At the RPBE on rescaled rev-vdW-DF2 geometries level, P_Pd in Pd(111) (site depth 2.3 Å) (P moves off-site on relaxation) (remark: the same calculation in rev-vdW-DF2 missed its lab check on pure metals) shows a substitution energy (P taken from gaseous PH3 minus 3/2 H2, Pd returned to solid Pd) of -1.14 eV and a segregation energy (from the like site 4.5 Å deep, negative if this site is favored) of -0.33 eV. At the r2SCAN level, the 18 non-hydroxyl O atoms (those within 4 Å of the defect) at an O vacancy holding two H (charge +2; as one H on metal and a hydroxyl; the missing O was bonded to 1 In and 2 Ga; nearest metals Ga at 2.0 Å, In at 2.0 Å, Ga at 2.5 Å, Zn at 3.5 Å and Ga at 3.5 Å) in amorphous In-Ga-Zn oxide (In:Ga:Zn = 2:3:1) (remark: not checked against measurements; a learned potential made the glass; without the cell's charged background, about 0.2 eV higher per unit of positive charge) shows a mean initial-state O 1s binding-energy shift (relative to the same atoms without the defect) of 0.21 eV. According to r2SCAN, amorphous oxide of indium, gallium and zinc, metal atomic ratio 10:1:1 (remark: a learned potential made the glass) has a share of Zn atoms with coordination number 4 of 67 % and a share of Zn atoms with coordination number 5 of 33 %. According to rev-vdW-DF2//r2SCAN+rVV10, (dimethylamino)trimethylsilane adsorbed on low-cristobalite SiO₂(101) carrying 4.9 surface-bound NH₂ species per nm² (simulation cell cross-section 1.63 nm²) (remark: not checked against measurements; the slab has a lower form; the surface is metastable, as it has a lower form) has a molecular adsorption energy (negative if bound) of -0.61 eV. According to ωB97X-D3(BJ), the transition state of the gas-phase silylation CoCp2 + SiH4 → Co(SiH3)Cp + CpH (on the doublet surface) has a magnitude of the imaginary frequency of 1118 cm-1, a Co-H distance (additional bond between the two reactants) of 1.62 Å, a Co-H Mayer bond order (additional bond between the two reactants) of 0.37, a total Hirshfeld charge on the first reactant's atoms of 0.07 e and a net spin population on the first reactant's atoms of 1.05. At the rev-vdW-DF2 level, cyclo[C(CH)CHCHCHCH]* + O* → cyclo[C(C)CHCHCHCH]* + OH* on Ir(211) shows a C-H distance in the transition state (breaking bond) of 1.45 Å, a H-O distance in the transition state (forming bond) of 1.22 Å, a magnitude of the transition state's imaginary frequency (rigid slab) of 1525 cm-1, a net Bader charge on the adsorbate in the transition state of -0.97 e and a zero-point correction to the forward barrier of -0.17 eV. According to HISS, an intact In–O bond close to the interface between amorphous SiO₂ and the amorphous InGaZnO₄ beneath it (model 2) (0.4 Å into the amorphous SiO2 from interface 1, total charge 0, reaction: In-O + H2O → In-OH + H-O) (remark: one path at one site in one model; the bonds that change differ from those named; an end point may not be fully relaxed; may include a change elsewhere in the stack; not checked against measurements) has an energy of the transition state relative to the neutral site alone and H2O in the gas of 2.18 eV and an energy of the final state relative to the neutral site alone and H2O in the gas of 1.91 eV. At the optB88-vdW//rev-vdW-DF2 level, CH₃C* → CH₃* + C* on Si-terminated IrSi(011) (b < a < c setting) (remark: the same calculation in rev-vdW-DF2 missed its lab check) shows an activation barrier from the adsorbed reactant of 2.24 eV. At the r2SCAN level, SnPdSc [P-62c] shows a lattice constant a of 7.491 Å and a lattice constant c of 7.193 Å. Measurements on SnPdSc (P-62c) find a = 7.475 Å (X-ray diffraction). At the ωB97X-D3(BJ) level, the complex of Nb(CH₃)₄Cl with Al(CH₃)₂Cl formed when Nb(CH₃)₃Cl₂ and Al(CH₃)₃ exchange ligands in the gas phase (calculated as a singlet) shows a Al-Cl distance (bond that the reaction forms) of 2.27 Å and a Al-Cl Mayer bond order (bond that the reaction forms) of 0.63. According to rev-vdW-DF2, Mo(110) with adsorbed CH₃C(CH₂)CH₂ has a net Bader charge on the adsorbate of -0.91 e, a work function change on adsorption (one adsorbate per 1.12 nm²) of -0.59 eV and a highest harmonic wavenumber of the adsorbate of 3003 cm-1. According to r2SCAN+rVV10, zinc-blende-type GaN alloyed with In at a cation fraction of 25% (0 GPa, Ga₃₆In₁₂N₄₈ quasirandom supercell, single configuration) has a mean Bader charge of Ga of 1.65 e, a mean Bader charge of In of 1.55 e and a mean Bader charge of N of -1.62 e. According to ωB97X-D3(BJ), gaseous NbOF2⁺ (singlet, cation of: difluorooxoniobium) has a Nb-O distance of 1.642 Å, a Nb-F distance (center to ligand) of 1.811 Å, a F-Nb-F angle of 114 degrees and a F-Nb-O angle of 107 degrees. According to RPBE ΔSCF on r2SCAN+rVV10 geometries, a C atom (in C2H6Si; bonded to 3 H and Si) of the adsorbed product of the step SiMe3* → SiMe2* + Me* (earlier: SiMe3(NMe2) dissociates at its bond to NMe2) on pristine ruthenium (0001) substrate (adsorbed at an areal density of 0.99/nm²) (remark: its lab check passed, but had no case like this; the product may have lower forms) has a core-level C 1s binding energy (from the Fermi level, calibrated to one measured line) of 283.95 eV. At the PBE0-D3(BJ) level, gaseous CoCl2(NH3) shows a shortest Co-Cl distance (centre to ligand) of 2.140 Å, a longest Co-Cl distance (centre to ligand) of 2.152 Å, a Co-N distance (centre to ligand) of 2.070 Å, an intrinsic atomic orbital charge on the central Co of 1.18 e and a Bader charge on the central Co of 1.17 e. According to ωB97M-V//r2SCAN+rVV10, the reaction [C4H11O3P]* + Ru(tmm)(CO)3 → [C4H11O3P]Ru(tmm)(CO)2* + CO (Ru(tmm)(CO)3 = tricarbonyl(trimethylenemethane)ruthenium) at a full inhibitor layer of butylphosphonic acid (bound by BuPO3H2 + OH* → PC4H10O3* + H2O; 4.5 per nm²) on hydroxylated m-ZrO₂(-111) with 4.5 bridging OH/nm² (simulation cell cross-section 1.33 nm²) (remark: not checked against measurements; the reference layer relaxed to a lower form; the separated products may be too high) has a reaction energy (from the separated reactants to the separated products) of 1.52 eV.